First-principles data

- Fe2PtAl3 (P4/mmm), +2% uniaxial strain along [100], other dimensions held: LDA calculated band gap 0.00 eV
- monoclinic La2NbO8Ta (C2, #5), under biaxial strain of +0.8% in the (100) plane: r2SCAN calculated band gap 4.26 eV
- Hf5ZrC2P2 (Amm2): HSE06 calculated band gap 0.00 eV
- orthorhombic O3PbZn2 (Immm, #71), at 5 GPa: HSE06 calculated band gap 2.76 eV
- monoclinic Hg2MgS2Se (C2, #5): HSE06 calculated band gap 1.91 eV
- tetragonal Cu2GePY (I4mm, #107): HSEsol calculated band gap 0.00 eV
- tetragonal Ca2O4V (I4/mmm, #139), with the lattice vectors of Sr2VO4: HSE06 calculated band gap 0.00 eV
- tetragonal HfRb4Se4 (I-42m, #121), under biaxial strain of +0.75% in the (001) plane: MGGAC calculated band gap 3.27 eV
- rhombohedral cobalt dioxide (R-3m, #166): LDA calculated band gap 0.00 eV
- tetragonal RhSiTa4 (I422, #97): SOGGA11 calculated band gap 0.00 eV
- carbon tetrafluoride phase II: DD-RSH-CAM calculated band gap 17.98 eV
- Ir3CuN (Pm-3m): HSE06 calculated band gap 0.00 eV
- orthorhombic palladium disulfide (Pnnm, #58): HSEsol calculated band gap 0.00 eV; vs experiment: PdS2 (Pbca): band gap 0.7 eV
- rhombohedral AgF2H (R-3m, #166): GW (G₀W₀@PBE) calculated band gap 4.55 eV
- CsAgCdS2 (I-4m2): RS-DDH calculated band gap 2.27 eV; vs experiment: CsAgCdS2 (alloy, I4/mmm): band gap 2.42 eV (diffuse reflectance)
- PbSn2Cd2Te5 (I4mm), on the lattice of PbSn2Zn2Te5: HSE06 calculated band gap 0.00 eV
- fluorite-type PtSn2, shear strain of +2.25% between the [110] and [001] directions: HSE06 calculated band gap 0.00 eV
- triclinic C6H22Br4N2Sn (P-1, #2), at 4 GPa: HSE06+D3(BJ) calculated band gap 5.37 eV
- monoclinic Na2O5Sn2 (C2/m, #12): HSE06 calculated band gap 2.74 eV
- trigonal CsGeI6Sb (P312, #149): GW (G₀W₀@r²SCAN) calculated band gap 3.69 eV
- rhombohedral CuGe6Pt3 (R-3m, #166), +3% [0001] uniaxial strain, lateral dimensions fixed: PBEsol calculated band gap 0.00 eV
- Rb2SeCl4Br2 (I4/mmm), on the lattice of Rb2SCl4Br2: PBEsol calculated band gap 1.86 eV
- tetragonal CaFe2Si2 (I4/mmm, #139), uniaxially strained by -1% along [001]: HSE06 calculated band gap 0.00 eV
- Rb2SbSeCl5 (I4mm), +2.25% shear strain between [110] and [001]: TPSSh calculated band gap 1.09 eV
- monoclinic C6H8N2O2 (P2_1/c, #14): HSE06+D3(BJ) calculated band gap 3.25 eV
- rhombohedral selenium (R-3, #148): HSE06+D3 (remark: doubtful: two programs disagree under rev-vdW-DF2) calculated band gap 2.42 eV; vs experiment: band gap 1.9 eV (rhombohedral (Se6 rings))
- hexagonal CoNi3 (P6_3/mmc, #194), under biaxial strain of +2.4% in the (0001) plane: HISS calculated band gap 0.00 eV
- monoclinic BiF5Ni (C2/c, #15), udud magnetic order: HSE06 calculated band gap 5.51 eV
- tetragonal BeMg4Te5 (I-4, #82): DD-PBE0 calculated band gap 3.51 eV
- monoclinic AlCl4Ga3S4 (Cm, #8): DSH calculated band gap 5.92 eV
- hexagonal HfMoN2 (P-6m2, #187), (10-10) biaxial strain, ε∥ = -2.25%, ε⊥ = 0: PBEsol calculated band gap 0.00 eV
- trigonal CdHgMgS3 (P3m1, #156): PBE0 calculated band gap 2.32 eV